NbMoWAl (P4/mmm), 2 + 2 superlattice
functional: r²SCAN
ρ_calc: 10.36 g/cc

BaAg2Al (Cmcm)
functional: r²SCAN
DOS within ~0.4 eV of EF: 0.589 states/eV per atom

TaZrInGa (P4mm)
functional: r²SCAN
DOS within ~0.4 eV of EF: 0.437 states/eV per atom

MoPtSi (Pnma)
functional: HSE
DOS within ~0.4 eV of EF: 0.331 states/eV per atom

MgMnW₂O₈ (P2), superlattice, 1/1 stacking
functional: GGA-PBEsol
remark: not the ground state
highest Gamma-point phonon wavenumber of the calculated cell: 847.1 cm-1
largest atomic spin magnetic moment: 4.056 μB

ScGaGeTe (P2₁/m), superlattice, 2/2 stacking
functional: GAM
DOS within ~0.4 eV of EF: 0.370 states/eV per atom

TiHfCN (C2/m)
functional: GGA-PBEsol
average volume per atom: 11 Å³ per atom

Ba₂Sr₂AgAuO₄F₂ (Cm), superlattice, 2/2 stacking
functional: GGA-PBEsol
Debye temperature (elastic): 178.7 K

In₂TeSe (R3m)
functional: r²SCAN
DOS within ~0.4 eV of EF: 0.225 states/eV per atom

Sc₄Os₃Ru₃Co₂ (R3̄m), superlattice, 1/1 stacking
functional: GGA-PBEsol
calculated VBM–CBM gap: 0.0 eV

TlSb2 (P6/mmm)
functional: TPSS
remark: doubtful: it includes the strain energy of another functional's geometry
formation energy per atom: 0.0 eV atom⁻¹

NbPtSi (Pnma)
functional: PET-OMat-S (machine-learned potential)
average volume per atom: 15 Å³ per atom
experiment: volume = 15.00 Å³/atom (diffraction)

ZrTiTe₂ (P6̄m2), superlattice, 2/2 stacking
functional: r²SCAN
DOS within ~0.4 eV of EF: 0.370 states/eV per atom

Ni₂CuAuSn₈ (P4/mmm), superlattice, 2/2 stacking
functional: BEEF-vdW
remark: doubtful: it includes the strain energy of another functional's geometry
formation energy per atom: 0.0 eV atom⁻¹

LiCoIrSi (R3̄m), superlattice, 2/2 stacking
functional: GGA-PBEsol
Debye temperature (elastic): 504.8 K

Ir₃PtCoNi (Pc), superlattice, 2/2 stacking
functional: r²SCAN
magnetic moment: 0.6 Bohr magnetons per atom